Simulation summary

Q: What does PET-OMAD-S (machine-learned potential) give for InGa5N2As4 (Pm) (remark: without LO-TO splitting)?
A: The highest zone-center phonon frequency is 513 cm-1.

Task: estimate the PBEsol result for a two-dimensional (2D) nanosheet of WSSe (remark: without LO-TO splitting).
Answer: highest zone-center phonon frequency 406 cm-1

Q: What does MACE-MPA-0 (machine-learned potential) give for ordered Si0.5Ge0.5 (Pmma) (+3% biaxial (010) strain at constant perpendicular cell length) (remark: without LO-TO splitting)?
A: The highest zone-center phonon frequency is 370 cm-1.
Experiment gives Si0.5Ge0.5 (diamond-type random alloy, Fd-3m) a highest zone-centre phonon of 490 cm⁻¹ (film, 300 K, Raman scattering).

Q: What does SevenNet-0 (machine-learned potential) give for Ca2BiTaO6 (P4/mmm) (remark: without LO-TO splitting)?
A: The highest zone-center phonon frequency is 768 cm-1.

Task: estimate the PBE+D3(BJ) result for ordered MoS0.5Se1.5 (P3m1) ((0001)-plane biaxial strain: +1.5%) (remark: without LO-TO splitting).
Answer: highest zone-center phonon frequency 425 cm-1

Q: What does MACE-MPA-0 (machine-learned potential) give for a two-dimensional (2D) nanosheet of cobalt(II) chloride (+1% in-plane uniaxial strain perpendicular to the shortest lattice vector) (remark: without LO-TO splitting)?
A: The highest zone-center phonon frequency is 216 cm-1.

Q: What does MACE-MPA-0+D3(BJ) (machine-learned potential) give for cadmium sulphide (P63mc) (constrained to the CdSe lattice) (remark: without LO-TO splitting)?
A: The highest zone-center phonon frequency is 239 cm-1.
When CdS (F-43m) is measured, the highest zone-centre phonon is 246 cm⁻¹ (film, 4.1 nm, 100 K, in situ resonant Raman).

Q: What does PET-OMat-S (machine-learned potential) give for gamma''-iron mononitride ((001)-plane biaxial strain: +0.5%) (remark: without LO-TO splitting)?
A: The highest zone-center phonon frequency is 609 cm-1.